Simulation summary

compound; symmetry; case; functional; remark; result; measured
SnSiO4; Cmmm; -1.5% biaxial strain in the (001) plane; r2SCAN; -; "lattice constant a 6.161 Å; lattice constant b 6.330 Å; lattice constant c 2.981 Å; density 6.022 g/cm³; mean distance to the nearest neighbour 1.822 Å; shortest distance from Sn to its first shell of neighbours 2.014 Å"; -
rhombohedral Hf₂InC (hafnium indium carbide); No. 160; -; PBEsol; -; "resistivity from phonons at 300 K (in the basal plane) 8.673 μΩ cm; resistivity from phonons at 300 K (along c) 74.07 μΩ cm; electron-phonon coupling constant λ 0.151; electrons' mean free path at 300 K 19.00 nm"; "Hf2InC (211 MAX phase, P63/mmc): resistivity = 55 μΩ cm (300 K); Hf2InC (P63/mmc): resistivity = 19 μΩ cm (300 K)"
tetragonal ordered In₀.₇₅Al₀.₂₅P; No. 115; -; B1WC; -; calculated band gap 1.9 eV; In0.75Al0.25P (alloy, P63mc): band gap = 2.05 eV (nanostructure, 300 K, cathodoluminescence)
SiSbH; P3m1; -; PBEsol+D3(BJ); doubtful: it relaxed to a cell whose proportions differ from the given one's by over 8%; formation energy 0.2 eV/atom; -
tetragonal MgZn₂S₃ (magnesium zinc sulfide); No. 119; -; PBEsol on HSE06 bands with spin–orbit coupling; doubtful; "electron mobility at 300 K (mean over directions) 340.1 cm²/(V s); electron mobility at 300 K (in the basal plane) 337.5 cm²/(V s); electron mobility at 300 K (along c) 345.2 cm²/(V s); hole mobility at 300 K (mean over directions) 24.53 cm²/(V s); hole mobility at 300 K (in the basal plane) 25.01 cm²/(V s); hole mobility at 300 K (along c) 23.56 cm²/(V s)"; -
trigonal BaSbAsO₆; No. 149; -; SevenNet-l3i5+D3(BJ) (machine-learned potential); -; formation energy -1.9 eV/atom; -
tetragonal Ta₂W₂Co intermetallic; No. 139; -; PET-OMat-S (machine-learned potential); not the ground state; bulk modulus 234 GPa; -
tetragonal MgAl₂GeN₄; No. 121; -; r2SCAN; -; volume 11 Å³/atom; -